First-principles data

* ScZr4 (C2/m), Ti substituting for Zr, 1 of 24 replaced: MACE-MPA-0 (machine-learned potential) substitution energy 0.22 eV
* La3Co (Pnma), (001) surface, 16.2 Å film: r2SCAN surface formation energy 0.88 J m-2
* Mg6VZnO8 (P4/mmm), neutral O vacancy (next to 5 Mg and 1 V), calculated in a cell of 32 atoms: r2SCAN total spin moment per cell 6 μB, maximum site-projected spin moment 2.361 μB
* Au2Cu2Sn (I4mm), Pd substituting for Au (10-fold site), 1 of 10 replaced: N12 (remark: doubtful: it includes the strain energy of another functional's geometry) substitution energy -0.43 eV
* Sc5Si3 (P6_3/mcm), Ba substituting for Sc (8-fold site), 1 of 20 replaced: MS-B86bl (remark: doubtful: it includes the strain energy of another functional's geometry) substitution energy 3.23 eV
* ordered Al0.625In0.375 (Amm2): HSE06 D(E) averaged from about 0.4 eV below to about 0.4 eV above E_F 0.390 states/eV per atom
* Cu4Mg2SiGeS8 (Amm2): PBEsol calculated band gap 0.99 eV
* TaPtZn2 (P4mm), (110)-oriented surface, slab thickness = 8.0 Å: r2SCAN average nearest-neighbor distance ⟨d_NN⟩ 2.623 Å, distance between the top and bottom atomic planes of the slab 6.839 Å, minimum nearest-neighbour distance 2.588 Å
* YRh4Ga2Al (R-3m), (10-10) surface, 6.2 Å film: HSE12s (remark: doubtful: it includes the strain energy of another functional's geometry) surface formation energy 1.83 J m-2
* Pd2AgTe4 (Fd-3m): r2SCAN+SOC D(E) averaged from about 0.4 eV below to about 0.4 eV above E_F 0.569 states/eV per atom
* CaMg4Au2 (P4_2/mnm), (001)-oriented surface, slab thickness = 6.7 Å: r2SCAN E_vac − E_F 3.51 eV
* BeHg3Te3S (Pm): r2SCAN ΔE_mix vs. Amm2 BeHg3Te4 and Amm2 BeHg3S4 26.69 meV atom⁻¹
* TlCdFBr2 (P21/m): rev-vdW-DF2 calculated band gap 3.03 eV
* Ca2LaCu4Si4 (C2/m), Mn substituting for Cu (3-fold site), 1 of 12 replaced: r2SCAN lattice constant a 5.919 Å, b 23.52 Å, unit-cell edge length c 4.152 Å, average distance from the dopant site to its 3 nearest neighbors 2.426 Å, atomic volume change ΔΩ/Ω_0 0.960 %
* Mg3Ru3Ga2B (P-62m), neutral B-on-Ru antisite defect, calculated in a cell of 27 atoms: r2SCAN+SOC D(E) averaged from about 0.4 eV below to about 0.4 eV above E_F 0.326 states/eV per atom
* Ag2Cu5Al5 (P3m1), neutral Ag vacancy (next to 9 Ag and 3 Al), calculated in a cell of 48 atoms: OFR2 D(E) averaged from about 0.4 eV below to about 0.4 eV above E_F 0.325 states/eV per atom
* chalcopyrite MgSiP2, In substituting for Mg, 1 of 10 replaced: HSE06 calculated largest spacing between adjacent energy levels near the Fermi level 1.971 eV, calculated E_gap (HOMO-LUMO) 0.000 eV [observed: undoped MgSiP2 (chalcopyrite, I-42d): band gap = 2.34 eV (UV-vis-NIR transmittance)]
* Ta2MoWSi2C6 (Cm): r2SCAN mean nearest-neighbour (NN) distance of molybdenum for a coordination number of 4 2.062 Å, mean nearest-neighbour (NN) distance of tungsten for a coordination number of 4 2.058 Å
* SnGeSi2O8 (P2), neutral Si vacancy (site 1 of 2), calculated in a cell of 24 atoms: LAK total spin moment per cell 4 μB, maximum site-projected spin moment 0.673 μB
* TaW6Al (P4/mmm), Ge substituting for Al, 1 of 4 replaced: PBEsol D(E) averaged from about 0.4 eV below to about 0.4 eV above E_F 0.680 states/eV per atom
* orthorhombic MgSiN2 (Pna2_1), Ir substituting for Si, 1 of 8 replaced: TM total spin moment per cell 1 μB, maximum site-projected spin moment 0.511 μB
* Fe5PtPd2Ni2 (P4mm), Pb substituting for Pd (site 1 of 2), 12.5% Pb doping: r2SCAN lattice constant a 2.664 Å, unit-cell edge length c 18.33 Å, average distance from the dopant site to its 12 nearest neighbors 2.772 Å, atomic volume change ΔΩ/Ω_0 1.708 %
* GaAl5N6 (Amm2), neutral Ga vacancy, 48-atom cell, from the pure elements: PET-OMat-S (machine-learned potential) formation enthalpy 4.98 eV
* Sr2Bi2O2Te3 (C2/m), (010)-oriented surface, slab thickness = 4.2 Å: HSE06 calculated band gap 2.29 eV
* La4Ni3O8 (I4/mmm): HSE06 maximum site-projected spin moment 0.793 μB
* NiGe2 (Fm-3m), neutral Ge-on-Ni antisite defect, supercell size: 24 atoms, chemical potential limit: Ni-rich: r2SCAN formation enthalpy 2.68 eV
* TaNb2P3 (Cm): r2SCAN lattice constant a 34.53 Å, b 3.332 Å, unit-cell edge length c 3.332 Å
* cotunnite-type MnF2, neutral Mn vacancy, supercell size: 24 atoms, chemical potential limit: Mn-rich: r2SCAN (remark: not the ground state; doubtful) formation enthalpy 4.11 eV
* MnFe2Al3, (101)-oriented film, thickness ≈ 8 Å, indexed as {310} in the underlying cubic cell, Ga substituted for the outermost Al: PBEsol E_vac − E_F 4.32 eV
* CrCoB (Fmmm), neutral Cr vacancy, vs. pure elements, 36 atoms/cell: MACE-MPA-0 (machine-learned potential) formation enthalpy 1.81 eV
* Zr2Si (I4/mcm), Nb substituting for Zr, 1 of 16 replaced: PBEsol substitution energy 0.29 eV
* Ga3B3NAs5 (P2), neutral As vacancy (site 1 of 3), 24-atom cell, from the pure elements: r2SCAN formation enthalpy 0.82 eV